When Ti2MoZn (Fm-3m) is calculated with r2SCAN+SOC, the calculated E_gap is 0.00 eV. In the lab, unstrained BN (hexagonal, P63/mmc) shows a band gap of 6.4 eV (approximate). We ran GW (G0W0 from r2SCAN) on h-BN (P63/mmc) (uniaxially strained by -0.75% along [1-100]) and found that its calculated E_gap is 6.10 eV. We ran rev-vdW-DF2 on SnSeTe (C2/m) and found that its calculated E_gap is 0.00 eV. We ran B3PW91 on MgZrN2 (R-3m) and found that its calculated E_gap is 2.50 eV. When Eu2Au4ZnGaIn2 (C222) is calculated with HISS, the calculated E_gap is 0.00 eV. We ran HISS on Li2Bi2O2SSe (P4mm) and found that its calculated E_gap is 2.44 eV. When Al3B2As5 (Imm2) (on the lattice of Al3B2P5) is calculated with DFT-LDA (remark: doubtful: the gap is so narrow that the bands may be crossed or inverted), the calculated E_gap is 0.04 eV. We ran HISS on VGeP (P4/nmm) and found that its calculated E_gap is 0.00 eV. When Tl3BiSe3 (R3m) is calculated with TPSSh, the calculated E_gap is 1.17 eV. As measured, PtAl (P213) has a band gap of 0 eV (a metal, no gap). We ran DFT (PBEsol) on PtAl (Pnma) and found that its calculated E_gap is 0.00 eV. When unstrained AgCl (NaCl structure, Fm-3m) is measured, the band gap is 3.25 eV (indirect, at low temperature). When rock-salt AgCl (Fm-3m) (-1.6% uniaxial strain along [111]) is calculated with RS-DDH, the calculated E_gap is 2.86 eV. We ran DFT (PBEsol) on BiGaO3 (Cm) (at 9 GPa) and found that its calculated E_gap is 1.87 eV. We ran rVV10 on WSn3S6Te2 (P3m1) and found that its calculated E_gap is 0.00 eV. We ran HSE06+D3(BJ) on InSbS2Se (P21/m) and found that its calculated E_gap is 1.55 eV. When MgCd4ZnO6 (Pm) is calculated with PBEsol0, the calculated E_gap is 2.62 eV. In the lab, unstrained GeTe (distorted rock salt, R3m) shows a band gap of 0.6 eV. When alpha-GeTe (R3m) (uniaxially strained by +0.5% along [1-100]) is calculated with HSE06 hybrid DFT, the calculated E_gap is 0.73 eV. When La3AuGa2 (P4/mmm) (-0.75% biaxial strain in the (001) plane) is calculated with DFT-LDA, the calculated E_gap is 0.00 eV. We ran DFT (PBEsol) on MgBeGe2P4 (I-4) (-3.6% biaxial strain in the (001) plane) and found that its calculated E_gap is 0.84 eV. We ran GW (G0W0 from HSE06) on HgZnSSe (Pmm2) and found that its calculated E_gap is 1.30 eV. When HgZn3Te4 (P3m1) is calculated with r2SCAN+SOC, the calculated E_gap is 0.56 eV. We ran DFT (PBEsol) on Ga3Al4P6Bi (R3m) and found that its calculated E_gap is 0.00 eV. We ran HSE06 hybrid DFT on CaAg3Ga2 (Cmmm) and found that its calculated E_gap is 0.00 eV. When Ba2Ti3O8 (C2/m) is calculated with HSE06 hybrid DFT, the calculated E_gap is 4.36 eV. Experimentally, GeI2 (P-3m1) has a band gap of 2.59 eV (optical measurement). We ran HSE06 hybrid DFT on GeI2 (P3m1) and found that its calculated E_gap is 2.59 eV.